We ran r²SCAN+rVV10 on Ca8In3 [P-1] and found that its equilibrium crystal shape (ECS) elongation is 1.02, its particle flatness (Wulff model) is 1.06, its area fraction of the dominant facet family in the Wulff shape is 18 %, its area-averaged γ of the equilibrium crystal shape (ECS) is 0.71 J m-2, its formation energy of a 5 nm nanoparticle is -0.234 eV/atom and its sphericity of the Wulff shape is 0.94.

We ran r²SCAN+U on In11GaW12O48 [Cmmm] (remark: the magnetic order is undecided) and found that its largest atom-resolved magnetic moment is 0.45 μ_B, its μ_0M_s is 0.00 T and its energy advantage of parallel spin alignment over the best alternative arrangement is 0.0 meV per magnetic atom.

When Sr3ZnTa2O9(01-12) [P-3m1] is calculated with r2SCAN, the surface energy σ is 1.11 J m-2.

We ran r2SCAN on Li at an interstitial site in ZnZr6N4 [Cmcm] and found that its binding energy of a single interstitial Li atom is -2.96 eV, its voltage for inserting one lithium atom is -2.96 V, its relaxation volume Ω_rel of an interstitial lithium atom is 8.6 Å3 and its change in total magnetic moment of the cell on adding one Li atom is 0.00 μ_B.

Experiment gives CeMnSi2 (Cmcm) a saturation moment per atom of 0.5 μB (powder, 4.2 K, magnetisation extrapolated to infinite field). When CeMnSi2 [Cmcm] is calculated with r2SCAN, the magnetic moment per atom is 0.00 μB per atom.

When Na2W2O7 [Cmc21] is calculated with r²SCAN+rVV10, the shear modulus of elasticity is 46 GPa and the E-modulus is 118 GPa.

When HfBi [Cmcm] is calculated with r2SCAN, the calculated density is 13.10 g/cm^3, the ΔE vs. competing phases is -11 meV per atom, the atomisation energy per atom is 4.61 eV/atom and the D(EF) is 0.50 per eV per atom.

When Ca5Co3Si4O16 [P-1] is calculated with r²SCAN+U (remark: the magnetic order is undecided), the magnetic moment per atom is 0.32 μB per atom.

We ran r2SCAN on Pd5Ag2Bi(101) [I4/mmm] and found that its E_vac − EF is 4.41 eV.

When the (010) surface of Hf3ZrN [Pmn21] is calculated with the study of a molecule's splitting in DFT (r²SCAN, on a path from the gas that only a learned potential relaxed) (remark: on (010)), the r2SCAN activation energy for H2 dissociation from the gas phase is 0 eV.

We ran r2SCAN on Mg4Ir7As6 [Im-3m] and found that its shear modulus of elasticity is 72 GPa and its E-modulus is 190 GPa.

We ran PBEsol on TiPd2(110) [I4/mmm] and found that its surface energy σ is 1.74 J m-2.

When ordered Mg0.2Zn0.8Te(100) [I-4m2] is calculated with r²SCAN+rVV10, the surface energy σ is 0.44 J m-2.

When the (10-1) surface of V5Se4 [C2/m] is calculated with r2SCAN, the surface energy σ is 0.56 J m-2.

When quadruple perovskite SmCu3Mn4O12(211) is calculated with r2SCAN, the surface energy σ is 1.58 J m-2.

We ran r²SCAN+rVV10 on BaSnF4 [P4/nmm] and found that its volume is 16.7 Å³ per atom.

We ran RPBE on tetragonal Ni12P5(101) and found that its Ead of O using RPBE is 0.30 eV, its Ead of C using RPBE is 2.27 eV and its RPBE adsorption energy difference E_ads(C) − E_ads(O) is 1.973 eV.

When Ti5AlPb2 [I4/mcm] is calculated with r2SCAN (remark: the magnetic order is undecided), the largest atom-resolved magnetic moment is 0.66 μ_B, the μ_0M_s is 0.00 T, the magnitude of the spin polarization at the Fermi level is 0.00 % and the energy advantage of parallel spin alignment over the best alternative arrangement is -4 meV per magnetic atom.

When HfGeO4 [I41/amd] is calculated with r2SCAN, the calculated density is 7.51 g/cm^3, the ΔE vs. competing phases is 20 meV per atom and the atomisation energy per atom is 6.41 eV/atom.

We ran r2SCAN on V12MnGe3 [Pmmm] and found that its ΔHf is -0.31 eV/atom.

We ran r2SCAN on Cd2ZnSe3 [Imm2] and found that its magnetic moment per atom is 0.00 μB per atom.

When Y2Bi2As2Se3 [P-3m1] is calculated with r²SCAN+D4, the calculated density is 6.61 g/cm^3 and the ΔE vs. competing phases is 232 meV per atom.

We ran r2SCAN on a neutral missing Pt atom in Pr7Pt3 [P63mc] (Pt-rich) and found that its E_f is 3.02 eV.

When ε-Cu3Sb(001) is calculated with PBEsol, the E_vac − EF is 4.50 eV.